First-principles data

Task: estimate the DFT (PBEsol) result for thallium hexafluorogermanate (#225).
Answer: C44 6.62 GPa, Poisson's ratio ν_H in the Hill approximation 0.368, longitudinal sound speed in the polycrystalline material 2.213 km s⁻¹, speed of sound (shear waves, polycrystal) 1.011 km s⁻¹ and Θ_D (elastic) 131.8 K

Q: What does HISS give for Al2CuTi(11-20) surface (#166) (4.2 Å film)?
A: The N(E) within ~0.2 eV of E_F is 0.396 states/eV per atom.

Task: estimate the r2SCAN+rVV10 result for a substitutional Co impurity at the Cu site (CoCu) (next to 3 Au, 5 In and 6 Ni) in In4Cu2AuNi5 (#156) (1 in 6) (remark: doubtful).
Answer: total spin magnetic moment of the cell 2.482 μ_B

Q: What does PET-OMat-S (machine-learned potential) give for Ti2CoGe2(100) surface (#127) (12.1 Å film)?
A: The surface formation energy is 1.74 J m-2.

Task: estimate the DFT (PBEsol) result for PdScSi (#187).
Answer: C33 148.6 GPa, C44 59.65 GPa, Poisson's ratio ν_H in the Hill approximation 0.296, longitudinal sound speed in the polycrystalline material 5.953 km s⁻¹, speed of sound (shear waves, polycrystal) 3.202 km s⁻¹ and Θ_D (elastic) 420.9 K
Experimentally, PdScSi (orthorhombic TiNiSi type, Pnma) has a Debye temperature of 354 K (calorimetric, heat capacity).

Task: estimate the DFT (PBEsol) result for MgCaNa2Br6 (#146).
Answer: hole effective mass m_h* harmonically averaged over directions 0.893 m0

Task: estimate the DFT (r2SCAN) result for a neutral Sn vacancy defect (VSn) in SnAg2SbTe4 (#10) (32-atom cell).
Answer: N(E) within ~0.4 eV of E_F 0.389 states/eV per atom

Q: What does DFT (r2SCAN) give for AlIn2As3(10-10) surface (#186) (3.6 Å film)?
A: The electron affinity is 3.39 eV.

Q: What does BLYP give for the (100) surface of WCrB (Immm) (9.1 Å film)?
A: The workfunction is 3.87 eV.

Task: estimate the TM result for a (001)-oriented film of In2Zr (about 14 Å thick).
Answer: workfunction 3.88 eV

Task: estimate the hybrid DFT (HSE06) result for a substitutional Sn impurity at the In site (SnIn) in InCu2Ba (#166) (1 in 8).
Answer: N(E) within ~0.4 eV of E_F 0.419 states/eV per atom

Q: What does DFT (PBEsol) give for a substitutional Sb impurity at the Te site (SbTe) (site 2 of 5) in Sn2Pb8Se5Te5 (#1) (1 in 10)?
A: The a-axis lattice constant is 4.383 angstrom, the lattice parameter b is 7.667 angstrom, the lattice constant c is 18.15 angstrom, the mean distance between the dopant and its 6 nearest neighbours is 3.115 angstrom and the relative change in mean atomic volume is -0.724 %.

Q: What does PET-OMat-S (machine-learned potential) give for AuCu4 (I4/m)?
A: The bulk modulus is 140 GPa.

Task: estimate the MACE-MPA-0 (machine-learned potential) result for Al substituting for Si in hexagonal WSi2 (P6222) (1 in 18).
Answer: substitution energy 0.03 eV

Task: estimate the r2SCAN-L result for CuTa3 (#223).
Answer: N(E) within ~0.4 eV of E_F 1.135 states/eV per atom

Task: estimate the r2SCAN+rVV10 result for AuAsTe(100) surface (#12) (11.8 Å film) (remark: doubtful: it includes the strain energy of another functional's geometry).
Answer: surface formation energy 0.43 J m-2

Task: estimate the HISS result for a two-dimensional crystal of TaHfS2Se2 (#8) (2 layers).
Answer: computed band gap E_g 0.00 eV

Q: What does hybrid DFT (HSE06) give for Cd2Rb2OSe2 (#2)?
A: The mean atomic volume is 27.8 Å^3/atom.

Task: estimate the hybrid DFT (HSE06) result for Cd substituting for In (site 2 of 2) in IrIn8O8 (I4/mmm) (1 in 16) (remark: doubtful: it includes the strain energy of another functional's geometry).
Answer: substitution energy 1.57 eV

Q: What does hybrid DFT (HSE06) give for BiAg2SbSe4 (#74)?
A: The a-axis lattice constant is 8.175 angstrom, the lattice parameter b is 8.241 angstrom, the lattice constant c is 11.61 angstrom, the ρ_calc is 7.323 g/cm^3, the nearest-neighbor distance averaged over all atoms is 2.887 angstrom and the minimum interatomic distance is 2.871 angstrom.

Q: What does DFT (r2SCAN) give for a substitutional Zn impurity at the In site (ZnIn) (site 2 of 5) in In7MgSr2 (#115) (1 in 28)?
A: The N(E) within ~0.4 eV of E_F is 0.265 states/eV per atom.

Q: What does DFT (PBEsol) give for MnPdSrGe2 (#119)?
A: The a-axis lattice constant is 4.253 angstrom, the lattice constant c is 10.52 angstrom, the ρ_calc is 6.880 g/cm^3, the nearest-neighbor distance averaged over all atoms is 2.649 angstrom and the minimum interatomic distance is 2.489 angstrom.

Task: estimate the DFT (r2SCAN) result for the (110) surface of MgScZr2 (P4mm) (4.5 Å film).
Answer: N(E) within ~0.2 eV of E_F 1.233 states/eV per atom

Q: What does SevenNet-0 (machine-learned potential) give for a neutral K vacancy defect (VK) (next to 4 K and 6 Tl) in TlK (#64) (24-atom cell, Tl-rich)?
A: The E_f is 0.20 eV.

Q: What does hybrid DFT (HSE06) give for W3HfN2 (#99)?
A: The C33 is 555.5 GPa, the C44 is 150.4 GPa and the Poisson's ratio ν_H in the Hill approximation is 0.271.

Task: estimate the SG4 result for the (010) surface of Ti6MoCo5 (Cmmm) (12.5 Å film) (remark: doubtful: it includes the strain energy of another functional's geometry).
Answer: surface formation energy 2.25 J m-2

Task: estimate the DFT (PBEsol) result for a substitutional Mn impurity at the Fe site (MnFe) in NiFe2W (#123) (1 in 16).
Answer: substitution energy 0.07 eV

Q: What does DFT (r2SCAN) give for Rb2NaP (P63/mmc)?
A: The mean atomic volume is 33.9 Å^3/atom.

Task: estimate the PBEsol+DMFT result for VTa2O6(010) surface (#12) (7.4 Å film).
Answer: long-time d-shell moment in the paramagnet (maximum over sites) 2.949 μ_B and largest unscreened (instantaneous) d-shell local moment 3.025 μ_B

Task: estimate the DFT (r2SCAN) result for Pd4Cr(110) surface (#87) (4.3 Å film) (remark: not the ground state).
Answer: magnetization M 0.75 μB/atom

Task: estimate the DFT (PBEsol) result for Sn2CdPbSe3S (#8).
Answer: mean atomic volume 25.3 Å^3/atom

Task: estimate the DFT (PBEsol) result for Sc substituting for Ta in TaRhCo4 (F-43m) (1 in 4).
Answer: substitution energy -0.10 eV